Formula, Space group, Case, observed, Functional, Remark, Result
ordered Mg₀.₂₅Cd₀.₇₅S, "P-43m, #215", -, -, Boltzmann equation in r²SCAN, -, "proportion of κL due to wave-like phonon tunnelling at 300 K (Boltzmann equation, r2SCAN) 2.00 %; κL,max/κL,min at 300 K (r2SCAN, BTE) 1.00; κ_lat along the lowest-conductivity axis (T = 300 K, r²SCAN) 8.84 W m-1 K-1; average phonon broadening relative to mode frequency at 300 K from the BTE with the r2SCAN functional 1.40 %; average κL at 300 K (BTE, r2SCAN) 8.84 W m-1 K-1"
CoNiY, "Imma, #74", -, -, "r²SCAN, quasi-harmonic to first order", -, "r2SCAN-calculated average linear thermal expansivity at T = 300 K 12.8 10⁻⁶/K; linear thermal expansivity α averaged from 300 K to 1000 K using the r2SCAN meta-GGA 13.4 10⁻⁶/K; r2SCAN Grüneisen parameter γ at 300 K 1.58; αV BT (300 K, r²SCAN) 4.13 MPa/K"
Gd₂O₅Ti, "Pnma, #62", -, -, "r²SCAN with independent particles and HSE06's gap, at long wavelengths", -, Δn(ω→0) in the IPA 0.016; index of refraction n(λ → ∞) at the independent-particle level 2.01
O₃ScY, "Ibca, #73", -, "O3ScY (perovskite, Pnma): density = 4.931 g/cm³ (from unit-cell volume); O3ScY (phase not stated): band gap = 5.8 eV (film, co-sputtered on Ge)", PBE0, -, "calculated smallest direct band-gap energy Eg,dir 6.38 eV; calculated electronic band gap Eg with SOC included 6.37 eV; density ρ 4.53 g/cm3; energy relative to competing phases 38 meV atom⁻¹"
Mg₂O₃Sr, "Immm, #71", -, -, DFT-HSE06, -, calculated bandgap energy 4.98 eV
O₇Pb₂Y₂, "Fd-3m, #227", -, -, DFT-r2SCAN, -, shear elastic modulus 79 GPa; Young modulus 202 GPa
Al₄Co₅Fe, "P4/mmm, #123", -, -, DFT-r2SCAN, -, maximum local magnetic moment 3.04 μ_B; net magnetization 0.57 T; magnitude of the spin polarization at the Fermi level 50 %; ferromagnetic stabilization energy relative to the lowest competing magnetic order 8 meV per magnetic atom
ClLi, "P6₃mc, #186", -, -, DFT-r2SCAN, -, net spin moment 0.00 μ_B/atom
Co₃Ni₇, "C2/m, #12", -, -, DFT-r2SCAN, -, volume 10.6 A^3/atom
AuKSe, "Cmcm, #63", -, -, r²SCAN+rVV10, -, density ρ 6.11 g/cm3; energy relative to competing phases -23 meV atom⁻¹; cohesive energy Ec 3.28 eV atom⁻¹
GaHf₄N₂, "P6₃/mmc, #194", -, -, DFT-r2SCAN, -, volume 15.4 A^3/atom
Co₃Ge₅Tb₂, "Ibam, #72", -, -, DFT-r2SCAN, -, ratio of the second-largest to the largest principal plasma energy 0.96; solar absorption efficiency of a flat surface 50 %; visible light transmission (VLT) at 10 nm film thickness 27 %; −ε′/ε″ (633 nm) 0.00; reflectance (633 nm) 44 %; reflectivity difference ΔR between polarisations at λ = 633 nm 1 points
TiNbC2, R-3m, -, -, DFT-r2SCAN, -, "ρph(300 K) along the best-conducting direction (r2SCAN, SOC-corrected where applicable) 18.05 μΩ·cm"
Ca₃Cu₂Ge₃, "Cmcm, #63", -, -, DFT-r2SCAN, -, volume 20.4 A^3/atom
K3B5O8(OH)2, C2, -, -, r²SCANh, -, heat of formation -2.32 eV atom⁻¹
Co₂FeTb₂, "Immm, #71", -, -, DFT-r2SCAN, 4f moments left out, net spin moment 0.00 μ_B/atom
Ti2VO4, Fdd2, -, -, "r²SCAN+DMFT at 600 K with no U on the anions, paramagnetic, from the conductivity under 0.5 eV", "as a metal, which may be false", DMFT plasma frequency from the optical conductivity below 0.5 eV 2.79 eV
Cu₂NiO₅Si, "C2/c, #15", -, -, r²SCAN+U, -, density ρ 5.15 g/cm3; energy relative to competing phases 208 meV atom⁻¹
ordered Ga₁.₅Al₀.₅O₃, "R-3, #148", -, "Ga1.5Al0.5O3 (alloy, monoclinic beta, C2/m): band gap = 5.15 eV (film, XPS energy loss onset)", DFT-HSE06, -, calculated bandgap energy 5.28 eV
Ag2MgGeO4, Pc, (010) surface, -, DFT-r2SCAN, -, surface formation energy 0.78 J/m2
Mn₃O₆W, "R-3, #148", "gap: HSE06, wavelength: 589, thickness: 500", -, "an independent-particle absorption spectrum (r²SCAN, shifted to HSE06's gap)", -, calculated optical absorption edge minus bandgap 0.07 eV; real refractive index (589 nm) 2.56; optical birefringence at 589 nm 0.033
BaCuTe₃Y, "Cmcm, #63", -, -, Boltzmann equation in r²SCAN+rVV10, -, "proportion of κL due to wave-like phonon tunnelling at 300 K (Boltzmann equation, r2SCAN) 8.83 %; κL,max/κL,min at 300 K (r2SCAN, BTE) 2.54; smallest eigenvalue of the κL tensor at 300 K (r2SCAN-BTE) 1.00 W m-1 K-1; average phonon broadening relative to mode frequency at 300 K from the BTE with the r2SCAN functional 2.62 %; average κL at 300 K (BTE, r2SCAN) 1.62 W m-1 K-1"
In₁₁La₆NbO₂₈, "C2, #5", -, -, DFT-r2SCAN, -, net spin moment 0.00 μ_B/atom
HfTiInN, P-3m1, "temperature: 300, mass of: Hf, mass: 47.9", -, "Boltzmann equation in r²SCAN, with Hf's mass set to 47.9", "without scattering by electrons; metallic, and in good metals electrons carry most of the heat; the lattice part leaves out scattering by electrons, so may be too high", phonon thermal conductivity along the b axis at T = 300 K from r²SCAN Boltzmann transport calculations with the mass of one atomic species modified 20.36 W m-1 K-1; c-axis lattice thermal conductivity at 300 K from the Boltzmann transport equation in r2SCAN with the atomic mass of one element altered 7.77 W m-1 K-1